## Ba2TiMnSe6 (space group P-3m1), biaxially strained by +1.5% in the (0001) plane
DFT-PBEsol results
remark: not the ground state; without LO-TO splitting
highest-frequency Γ mode without LO–TO splitting: 292 1/cm

## VPt (space group P4/mmm)
MEAM (force field) results
remark: without LO-TO splitting
highest-frequency Γ mode without LO–TO splitting: 408 1/cm

## ScAuS2 (space group R3m)
DFT-r2SCAN results
remark: without LO-TO splitting
highest-frequency Γ mode without LO–TO splitting: 394 1/cm

## Sc2S3 (space group C2/m)
DFT-HSE06 results
remark: without LO-TO splitting
highest-frequency Γ mode without LO–TO splitting: 378 1/cm

## Ga3AlPAs3 (space group R3m), biaxially strained by -1.2% in the (11-20) plane
PET-OMAD-S (machine-learned potential) results
remark: without LO-TO splitting
highest-frequency Γ mode without LO–TO splitting: 376 1/cm

## ordered Sr0.5Ca0.5O2 (space group C2), biaxially strained by +3% in the (001) plane
PET-OMat-S (machine-learned potential) results
remark: without LO-TO splitting
highest-frequency Γ mode without LO–TO splitting: 817 1/cm

## CsNaSn2O3 (space group C2)
DFT-r2SCAN results
remark: without LO-TO splitting
highest-frequency Γ mode without LO–TO splitting: 670 1/cm

## HgZnSeS (space group Cc), -1.2% uniaxial strain along [010]
DFT-r2SCAN results
remark: without LO-TO splitting
highest-frequency Γ mode without LO–TO splitting: 306 1/cm

## CuPbAsO4 (space group P-1), biaxially strained by -0.75% in the (001) plane
DFT-PBEsol results
remark: without LO-TO splitting
highest-frequency Γ mode without LO–TO splitting: 796 1/cm

## chalcopyrite CdGeP2 (space group I-42d)
DFT-r2SCAN results
remark: without LO-TO splitting
highest-frequency Γ mode without LO–TO splitting: 383 1/cm

## HgPbS2 (space group P-4m2), at 0.5 GPa
PBE0+SOC results
remark: without LO-TO splitting
highest-frequency Γ mode without LO–TO splitting: 262 1/cm

## AuAgSn4 (space group P2/m)
vdW-DF-cx results
remark: without LO-TO splitting
highest-frequency Γ mode without LO–TO splitting: 150 1/cm

## zinc-blende HgTe, biaxially strained by -2.4% in the (001) plane
Stillinger-Weber (force field) results
remark: without LO-TO splitting
highest-frequency Γ mode without LO–TO splitting: 174 1/cm
experiment: HgTe (zinc blende, F-43m): highest zone-centre phonon 116 cm⁻¹ (film, 1.5 K, resonant Raman scattering)

## CuGaSeTe (space group I212121), +2.4% (100) biaxial strain, out-of-plane dimension fixed
PET-OMat-S+D3(BJ) (machine-learned potential) results
remark: without LO-TO splitting
highest-frequency Γ mode without LO–TO splitting: 208 1/cm

## ordered Mg0.2Cd0.8Se (space group R3m), biaxially strained by -1.2% in the (0001) plane
DFT-r2SCAN results
remark: without LO-TO splitting
highest-frequency Γ mode without LO–TO splitting: 305 1/cm

## MgFe2SiP (space group I4mm), in the unit cell of CdFe2SiP
DFT-PBEsol results
remark: without LO-TO splitting
highest-frequency Γ mode without LO–TO splitting: 461 1/cm